Within DFT (r2SCAN), Mg2HgZnSe4 (Cm) is found to have an average volume per atom of 26.1 Å³/atom.
Within r2SCAN+SOC, Mo2CSi (P-6m2) is found to have an average volume per atom of 12.5 Å³/atom.
TiHfNbC3 (I4mm) was studied in PET-OMAD-S (machine-learned potential), where its average volume per atom equals 11.1 Å³/atom.
Ba2Sr3Ca (Amm2) was studied in DFT (PBEsol), where its average volume per atom equals 52.0 Å³/atom.
Within DFT (PBEsol), Ni2CuAl5 (P2) is found to have an average volume per atom of 13.2 Å³/atom.
Cd4ZnS4Se (Imm2) was studied in PET-OMAD-S (machine-learned potential), where its average volume per atom equals 24.2 Å³/atom.
Within PET-OMat-S (machine-learned potential), W6Ag (R-3) is found to have an average volume per atom of 16.3 Å³/atom.
FePdPt3 (P-1) was studied in DFT (r2SCAN), where its average volume per atom equals 14.8 Å³/atom.
ZrTiGe (I4/mmm) was studied in PET-OMat-S (machine-learned potential), where its average volume per atom equals 18.2 Å³/atom.
Heusler ZrNi2Ga was studied in PET-MAD-S 1.6 (machine-learned potential), where its average volume per atom equals 13.9 Å³/atom. In experiments on it, the volume is 14.21 Å³/atom (diffraction).
TaNb2Mo2Si10 (Fmmm) was studied in DFT (r2SCAN), where its average volume per atom equals 14.1 Å³/atom.
Within DFT (PBEsol), Mg4La2NiAu (Amm2) is found to have an average volume per atom of 22.9 Å³/atom.
Within hybrid DFT (HSE06), TaRuRh2 (Cmcm) is found to have an average volume per atom of 14.3 Å³/atom.
Within PET-OMat-S (machine-learned potential), V3WCr (C2/m) is found to have an average volume per atom of 13.6 Å³/atom.
Within DFT (r2SCAN), TaRuCoZn (F-43m) is found to have an average volume per atom of 13.6 Å³/atom.
Cr4InAlC2 (P-6m2) was studied in DFT (PBEsol), where its average volume per atom equals 11.5 Å³/atom.
Within DFT (PBEsol), Sc6Zr2Ag (P-62m) is found to have an average volume per atom of 22.2 Å³/atom.
Within MS1, NbV2Ir5 (Amm2) is found to have an average volume per atom of 14.0 Å³/atom.
W4S6TeSe (Pm) was studied in rev-vdW-DF2, where its average volume per atom equals 19.2 Å³/atom.
Within DFT (PBEsol), Sc4As2PS (Imma) is found to have an average volume per atom of 18.7 Å³/atom.
MgCdSe2 (I-42d) was studied in MACE-MPA-0 (machine-learned potential), where its average volume per atom equals 28.6 Å³/atom.
Within SOGGA, Hf3Co2Si3 (Cmcm) is found to have an average volume per atom of 14.7 Å³/atom.
Within DFT (r2SCAN), RhAsS (P213) is found to have an average volume per atom of 16.3 Å³/atom.
Within DFT (PBEsol), LiTbSe2 (R-3m) is found to have an average volume per atom of 22.4 Å³/atom.
SbSeCl (P3m1) was studied in r2SCAN+D3(BJ), where its average volume per atom equals 28.1 Å³/atom.
Within DFT (PBEsol), CdSnHg2Se4 (Pmn21) is found to have an average volume per atom of 30.5 Å³/atom.
Li2TlAsSe4 (I-42m) was studied in MS-PBEl, where its average volume per atom equals 26.7 Å³/atom.
Mg4MoW3N8 (Imm2) was studied in SevenNet-0 (machine-learned potential), where its average volume per atom equals 9.9 Å³/atom.
Within DFT (r2SCAN), Hg2Zn2SeTe3 (P3m1) is found to have an average volume per atom of 30.5 Å³/atom.
Zr2TiO6 (P42/mnm) was studied in r2SCAN+D3(BJ)-ATM, where its average volume per atom equals 11.9 Å³/atom.
Within r2SCAN+rVV10, Ta2NiS4 (P-3m1) (remark: doubtful) is found to have an average volume per atom of 16.5 Å³/atom.
Ru3Ga (P63/mmc) was studied in DFT (LDA), where its average volume per atom equals 13.3 Å³/atom.